First-principles data

yttrium silicide Y2Si (Cmcm) / r2SCAN / modulus of rigidity 38 GPa / modulus of elasticity in tension 96 GPa
Sr3La(CN2)2F5 (Cm) / r2SCAN+rVV10 / modulus of rigidity 32 GPa / modulus of elasticity in tension 85 GPa
MnNiAs (Pnma) / r2SCAN / modulus of rigidity 40 GPa / modulus of elasticity in tension 108 GPa
TlCaCl3 (Cmcm) / r2SCAN+rVV10 / modulus of rigidity 12 GPa / modulus of elasticity in tension 32 GPa
titanium rhenium silicide TiReSi (P-62m) / r2SCAN / modulus of rigidity 143 GPa / modulus of elasticity in tension 358 GPa
TiV2Mo intermetallic (Immm) / r2SCAN / modulus of rigidity 63 GPa / modulus of elasticity in tension 167 GPa
RhPSe (P213) / r2SCAN / modulus of rigidity 104 GPa / modulus of elasticity in tension 257 GPa
lithium copper silicide LiCu3Si (Cmcm) / r2SCAN / modulus of rigidity 51 GPa / modulus of elasticity in tension 135 GPa
Er2UCo2 intermetallic (C2/m) / r2SCAN / modulus of rigidity 40 GPa / modulus of elasticity in tension 104 GPa
magnesium hafnium tin nitride Mg15Hf48SnN16 (Fmm2) / r2SCAN / modulus of rigidity 79 GPa / modulus of elasticity in tension 195 GPa
molybdenum ruthenium silicide Mo11RuSi24 (P1) / r2SCAN / modulus of rigidity 140 GPa / modulus of elasticity in tension 347 GPa
mercury zinc selenide HgZn2Se3 (Imm2) / r2SCAN / modulus of rigidity 23 GPa / modulus of elasticity in tension 62 GPa
CrB-type NbB / r2SCAN / modulus of rigidity 210 GPa / modulus of elasticity in tension 501 GPa
niobium aluminum carbide Nb4AlC3 (P63/mmc) / r2SCAN+rVV10 / modulus of rigidity 156 GPa / modulus of elasticity in tension 382 GPa; vs observed: shear modulus = 127 GPa (413 MAX phase), Young's modulus = 306 GPa
yttrium nickel phosphide YNi3P2 (C2/m) / r2SCAN / modulus of rigidity 86 GPa / modulus of elasticity in tension 220 GPa
Ta2SiC (P63/mmc) / r2SCAN / modulus of rigidity 120 GPa / modulus of elasticity in tension 309 GPa